First-principles data

CoPdGe2 (Pmn21), (100) surface plane, 8.5 Å thick film
functional: DFT-PBEsol
theoretical band-gap energy: 0.00 eV

ordered Ga0.75Al0.25As0.5P0.5 (Cm), (010) surface plane, 3.9 Å thick film
functional: optB88-vdW
theoretical band-gap energy: 1.85 eV

lithium cobalt oxide (P63mc), (11-20) surface plane, 4.3 Å thick film
functional: WC
theoretical band-gap energy: 0.00 eV

TiCrSb2, (10-10) film, about 14 Å thick, with Bi for the outermost Sb
functional: DFT-PBEsol
theoretical band-gap energy: 0.00 eV

niobium tetrachloride (C2/m)
functional: GW (G0W0@PBE)
theoretical band-gap energy: 2.23 eV

tantalum pentoxide (Pmmn)
functional: revPBE
theoretical band-gap energy: 2.22 eV
experiment: Ta2O5 (Amm2): band gap = 4.0 eV (powder, diffuse reflectance)

InAlN2 (Pmn21), (100) surface, 4.9 Å film
functional: HSE06@PBE
theoretical band-gap energy: 1.85 eV
experiment: Al0.5In0.5N (alloy, wurtzite, P63mc): optical gap = 2.56 eV (film, sputtered on sapphire, degenerate n-type 10^20-10^21 cm-3, Burstein-Moss shifted)

BiSb3Se3Te3 (Cm), (010) surface plane, 8.3 Å thick film
functional: HSEsol
theoretical band-gap energy: 1.42 eV

chalcopyrite AgInSe2 (I-42d), (110) surface, 8.6 Å film
functional: DFT (LDA)
theoretical band-gap energy: 1.01 eV
experiment: bulk AgInSe2 (chalcopyrite, I-42d): band gap = 1.2 eV (298 K)

ordered Ta0.5Nb0.5C (C2/m), (100) surface plane, 11.1 Å thick film
functional: RPBE
theoretical band-gap energy: 0.00 eV

CuFeCl4 (C2/m), sheet, 1 layer
functional: rev-vdW-DF2
theoretical band-gap energy: 0.00 eV

norsethite BaMgC2O6 (R-3m), (11-20) surface plane, 7.5 Å thick film
functional: DFT-PBEsol
theoretical band-gap energy: 3.82 eV